[r²SCAN+SOC] kullerudite (nickel diselenide): atomic volume = 18 Å³/atom; vs experimental value: NiSe2 (Pa-3): volume 17.65 Å³/atom (diffraction)
[DFT (r2SCAN)] barium titanium ruthenium oxide (Ba₄TiRuO₈) in Cmmm: atomic volume = 15 Å³/atom
[DFT (r2SCAN)] radium chromium sulfide (RaCrS₂) in P4/nmm: atomic volume = 25 Å³/atom
[PET-OMat-S (machine-learned potential)] Nb-Ir-Ga compound Nb₂IrGa₃ in R-3m: atomic volume = 16 Å³/atom
[DFT (r2SCAN)] calcium copper arsenide (CaCu₄As₂) in R-3m: atomic volume = 16 Å³/atom
[PET-OMat-S (machine-learned potential)] sodium chromium selenide (NaCrSe₂) in R-3m: atomic volume = 21 Å³/atom; vs experimental value: volume 20.34 Å³/atom (4 K, diffraction)
[DFT (r2SCAN)] Cs₂SF₂Br₄ in I4/mmm: atomic volume = 32 Å³/atom
[DFT (PBEsol)] Mn-Ni-Pd-Al compound Mn₂NiPdAl₄ in Pmmm, +3% equibiaxial strain in (001): atomic volume = 13 Å³/atom
[DFT (r2SCAN)] Ir-Cu-Zn compound Ir₃CuZn₄ in Pmmm: atomic volume = 13 Å³/atom
[MACE-MPA-0 (machine-learned potential)] ordered SrAuAs₀.₅Sb₀.₅ in P-6m2: atomic volume = 27 Å³/atom
[vdW-DF3-opt2] AsS₂ in P2₁: atomic volume = 22 Å³/atom
[DFT (r2SCAN)] magnesium indium hafnium oxide (MgIn₂HfO₆) in R-3: atomic volume = 12 Å³/atom
[DFT (PBEsol)] vanadium monoboride in I4₁/amd, at 10 gigapascals: atomic volume = 9 Å³/atom; vs experimental value: VB (Cmcm) at ambient pressure: volume 9.43 Å³/atom (diffraction)
[HSE06+D3] C₄H₅N₃O₂ in P1, at 4 gigapascals: atomic volume = 8 Å³/atom; vs experimental value: C4H5N3O2 (P1) at ambient pressure: volume 9.69 Å³/atom (105 K, diffraction)
[DFT (PBEsol)] Fe-Co-Pt compound FeCo₉Pt₂ in P3m1: atomic volume = 12 Å³/atom
[rMS-RPBEl] SnIn2GeP4 in Fmm2: atomic volume = 25 Å³/atom
[DFT (PBEsol)] Sn4ZnSe5 in I4: atomic volume = 25 Å³/atom
[PET-OMat-S (machine-learned potential)] CoPt2Cu3 in Pmmm: atomic volume = 13 Å³/atom
[HSE12s] Ta-Rh-Ni compound Ta₄RhNi in I422: atomic volume = 16 Å³/atom
[MS0] PbGe₃C₂ in P3m1, -1.5% equibiaxial strain in (11-20): atomic volume = 17 Å³/atom
[DFT (r2SCAN)] Sb₅AlN₃As₃ in P3m1: atomic volume = 21 Å³/atom
[hybrid DFT (HSE06)] sodium indium sulfide (NaInS₂) in I-42d: atomic volume = 27 Å³/atom; vs experimental value: NaInS2 (R-3m): volume 20.76 Å³/atom (diffraction)
[SevenNet-l3i5+D3(BJ) (machine-learned potential)] C₃F₃BrN₂S₃ in P2₁/m (remark: doubtful: it relaxed to a cell whose proportions differ from the given one's by over 8%): atomic volume = 17 Å³/atom
[hybrid DFT (HSE06)] Ni-Ag-Cu-Al compound NiAgCu₂Al₆ in P3m1: atomic volume = 15 Å³/atom